Within DFT-PBE, zinc-blende cadmium oxide(110) surface (7.2 Å thick layer) is found to have an ionization potential of 5.66 eV.
orthorhombic Ti₂WSi₆ (C222, no. 21) was studied in DFT-r2SCAN, where its calculated density equals 6.029 g cm⁻³, its average nearest-neighbor distance ⟨dNN⟩ equals 2.535 angstrom, its lattice parameter a equals 4.689 angstrom, its lattice constant b equals 8.119 angstrom, its c lattice constant equals 6.484 angstrom and its average distance between Si and its 10 nearest neighbours equals 2.642 angstrom.
tetragonal Ti₂CoAl₃(110) surface (P4mm, no. 99) (6.1 Å thick layer) was studied in DFT-PBEsol, where its density of states within about 0.2 eV of the Fermi energy equals 1.071 states/eV per atom.
ScSbSe2Te (R3m) was studied in SCAN, where its hole effective mass mh* harmonically averaged over directions equals 0.615 m0.
Within rSCAN, wurtzite aluminum phosphide(11-20) surface (11.6 Å thick layer) (remark: doubtful: it includes the strain energy of another functional's geometry) is found to have a γ_surf of 0.95 J/m².
A Hf-for-Ti substitution in a sheet of titanium diselenide (TiSe₂) (1/12 substitution) was studied in DFT-r2SCAN, where its density of states within about 0.4 eV of the Fermi energy equals 0.191 states/eV per atom.
A N-for-O substitution (next to 3 Mg and 1 Zn) in trigonal ordered Mg₀.₅Zn₀.₅O (P3m1, no. 156) (16.7% N-doped, under +0.8% (0001) epitaxial strain) was studied in rSCAN, where its total spin moment per cell equals 1 Bohr magnetons and its largest on-site spin moment equals 0.236 Bohr magnetons.
cubic LiCd(311) surface (Fd-3m, no. 227) (7.8 Å thick layer) was studied in SCAN (remark: doubtful: it includes the strain energy of another functional's geometry), where its γ_surf equals 0.82 J/m².
Within DFT-PBE, rhombohedral Ga₂NAs(11-20) surface (R3m, no. 160) (7.2 Å thick layer) is found to have an ionization potential of 4.87 eV.
In the lab, InSe (R3m) shows a band gap of 1.48 eV (nanostructure, 5 layers, 300 K, Photoluminescence). Within HSE03, a free-standing 2D crystal of rhombohedral indium monoselenide (InSe) (R3m, no. 160) (thickness of 2 layers) is found to have a calculated energy gap of 1.63 eV.
SnGeSi2O8 (Pm) was studied in DFT-PBEsol, where its direction-averaged optical dielectric constant equals 4.002 and its long-wavelength index of refraction (isotropic average) equals 2.001.
Within PBE+D3, a free-standing 2D crystal of monoclinic LiBiCl₄ (C2/m, no. 12) (1 ML) is found to have a calculated energy gap of 2.92 eV.
Within SevenNet-l3i5 (machine-learned potential), monoclinic RbBSe₃(010) surface (P2₁/c, no. 14) (6.1 Å thick layer) is found to have a γ_surf of 0.06 J/m².
Within DFT-r2SCAN, the (110) surface of zinc-blende GaSb (F-43m) (6.5 Å film) is found to have an average nearest-neighbor distance ⟨dNN⟩ of 2.650 angstrom, an extent of the slab's atomic coordinates along the surface normal of 4.854 angstrom and a minimum interatomic distance of 2.639 angstrom.
Within DFT-PBE, orthorhombic InGaAlAs₃(010) surface (Imm2, no. 44) (6.2 Å thick layer) is found to have a calculated direct gap Eg,dir of 0.792 eV.
Within PET-OMat-S (machine-learned potential), an As-for-S substitution in rhombohedral chromium(III) sulfide (1/18 substitution) is found to have an energy of substitution of 1.46 eV.